Calculated properties

With rev-vdW-DF2, we obtain for Ge₂SSe (space group No. 11) an a-axis lattice constant of 4.353 Å, a b of 3.790 Å, a length of lattice vector c of 10.76 Å, a ρ_calc of 4.796 g/cm^3, a mean nearest-neighbour (NN) spacing of 2.495 Å and a β angle of the conventional unit cell of 90.65 deg.
With PBEsol, we obtain for SnGe₄STe₄ (space group No. 160) an a-axis lattice constant of 4.146 Å, a length of lattice vector c of 51.92 Å, a ρ_calc of 6.134 g/cm^3, a mean nearest-neighbour (NN) spacing of 2.812 Å and a separation of the closest pair of atoms of 2.735 Å.
With r2SCAN, we obtain for Cu3SbSe4 (space group I-42m) an a-axis lattice constant of 5.663 Å and a length of lattice vector c of 11.29 Å. Experiment gives Cu3SbSe4 (I-42m) a = 5.654, c = 11.256 Å (298 K).
With PBE, we obtain for ZnSiSb₂ (space group No. 160) an a-axis lattice constant of 4.336 Å and a length of lattice vector c of 21.08 Å.
With r2SCAN, we obtain for O_C in Ti₃C₂Si MAX phase (sublattice concentration 1/16) an a-axis lattice constant of 3.060 Å, a length of lattice vector c of 17.68 Å, an average distance from the dopant site to its 6 nearest neighbors of 2.158 Å and a volume change per atom of -0.475 %.
Calculations on Nb_Ti in lead titanium selenide PbTiSe₃ (space group No. 160) (with 25% niobium) with rev-vdW-DF2 yield an a-axis lattice constant of 3.724 Å, a length of lattice vector c of 31.17 Å, an average distance from the dopant site to its 6 nearest neighbors of 2.639 Å and a volume change per atom of 0.260 %.
With PBE, we obtain for Se_C in Zr₄CN₃ (space group No. 47) (sublattice concentration 1/4) an a-axis lattice constant of 3.314 Å, a b of 4.683 Å, a length of lattice vector c of 6.613 Å, an average distance from the dopant site to its 6 nearest neighbors of 2.544 Å and a volume change per atom of 3.762 %.
Calculations on Cd_Cu (next to 3 Al, 6 Cu and 3 Pt) in Pt-Cu-Al compound PtCu₄Al₂ (space group No. 160) (with 6.25% cadmium) with PBEsol yield an a-axis lattice constant of 2.708 Å, a length of lattice vector c of 44.19 Å, an average distance from the dopant site to its 12 nearest neighbors of 2.715 Å and a volume change per atom of 2.261 %.
With r2SCAN, we obtain for a free-standing 2D crystal of Sb₄Se₃Te₃ an a-axis lattice constant of 4.165 Å, a b of 7.210 Å and a distance between the outermost atomic planes of 7.151 Å.
Calculations on Ge substituting for B in a sheet of AlBN2 (1 in 8) with LDA yield an a-axis lattice constant of 2.818 Å, a b of 4.975 Å, a distance between the outermost atomic planes of 0.000 Å, an average distance from the dopant site to its 3 nearest neighbors of 1.872 Å and an areal strain based on area per atom of 3.204 %.
Calculations on the molybdenum rhenium sulfide MoReS₄ (space group No. 8) with PBE+D3(BJ) yield an a-axis lattice constant of 12.14 Å, a b of 3.115 Å, a length of lattice vector c of 5.455 Å, a ρ_calc of 6.685 g/cm^3, a mean nearest-neighbour (NN) spacing of 2.385 Å and a β angle of the conventional unit cell of 98.69 deg.
With PBEsol, we obtain for Fe substituting for Ga in In2GaP2Sb (space group P3m1) (1 in 4) an a-axis lattice constant of 4.125 Å, a length of lattice vector c of 10.48 Å, an average distance from the dopant site to its 4 nearest neighbors of 2.338 Å and a volume change per atom of -2.358 %.
With rVV10, we obtain for a vanadium-on-Zr substitution in zirconium sulfide ZrS₃ (space group No. 11) (biaxial ε_∥ = +2% on (001), 12.5% V) an a-axis lattice constant of 5.290 Å, a b of 3.746 Å, a length of lattice vector c of 8.884 Å, an average distance from the dopant site to its 8 nearest neighbors of 2.569 Å and a volume change per atom of -0.595 %.
With PBE+D3(BJ), we obtain for Bi_Se (next to 3 Mo) in molybdenum tungsten selenide MoWSe₄ (space group No. 187) (sublattice concentration 1/16) an a-axis lattice constant of 3.280 Å, a length of lattice vector c of 12.96 Å, an average distance from the dopant site to its 3 nearest neighbors of 2.856 Å and a volume change per atom of 1.948 %.
Calculations on the sodium calcium yttrium selenide Na₃CaYSe₄ (space group No. 215) with PBEsol yield an a-axis lattice constant of 6.481 Å.
Calculations on the strontium aluminum silicide SrAlSi (space group No. 187) with r2SCAN yield an a-axis lattice constant of 4.251 Å, a length of lattice vector c of 4.777 Å, a ρ_calc of 3.170 g/cm^3, a mean nearest-neighbour (NN) spacing of 2.778 Å and a separation of the closest pair of atoms of 2.454 Å.
Calculations on Cs2GeCl6 (space group Fm-3m) with PBEsol yield an a-axis lattice constant of 10.16 Å, a ρ_calc of 3.487 g/cm^3, a mean nearest-neighbour (NN) spacing of 2.599 Å and a separation of the closest pair of atoms of 2.313 Å. In the lab, it shows a = 10.21 Å and a density of 3.45 g/cm³ ((NH4)2PtCl6 type, single crystal).
Calculations on Ge_Bi in potassium silver bismuth antimonide K₂AgBiSb₂ (space group No. 115) (sublattice concentration 1/4) with PBEsol yield an a-axis lattice constant of 5.003 Å, a length of lattice vector c of 7.822 Å, an average distance from the dopant site to its 4 nearest neighbors of 2.723 Å and a volume change per atom of -1.112 %.
Calculations on Cd₂AsPSe₆ (space group No. 146) with rVV10 yield an a-axis lattice constant of 6.688 Å, a length of lattice vector c of 20.17 Å, a ρ_calc of 5.129 g/cm^3, a mean nearest-neighbour (NN) spacing of 2.414 Å and an avg. interlayer spacing of 6.725 Å.
Calculations on pyrite-type PdSe₂ with PBEsol yield an a-axis lattice constant of 6.152 Å, a ρ_calc of 7.540 g/cm^3, a mean nearest-neighbour (NN) spacing of 2.495 Å and a separation of the closest pair of atoms of 2.458 Å. As measured, PdSe2 (distorted pyrite-type orthorhombic, Pbca) has a density of 6.77 g/cm³.
Calculations on Nb_W in α-WO₃ (space group No. 130) (sublattice concentration 1/8) with PBEsol yield an a-axis lattice constant of 5.360 Å, a length of lattice vector c of 7.837 Å, an average distance from the dopant site to its 5 nearest neighbors of 1.925 Å and a volume change per atom of 3.519 %.
With PBE, we obtain for the cadmium zinc selenide CdZnSe₂ (space group No. 115) an a-axis lattice constant of 4.200 Å, a length of lattice vector c of 6.024 Å, a ρ_calc of 5.247 g/cm^3, a mean nearest-neighbour (NN) spacing of 2.546 Å and a mean interatomic distance between selenium and its 4 nearest neighbouring atoms of 2.587 Å.
With PBEsol, we obtain for the hafnium zirconium oxide HfZr₃O₈ (space group No. 115) an a-axis lattice constant of 3.578 Å and a length of lattice vector c of 10.33 Å.
Calculations on the indium aluminum nitride InAl₃N₄ (space group No. 156) with PBEsol yield an a-axis lattice constant of 3.211 Å and a length of lattice vector c of 10.47 Å.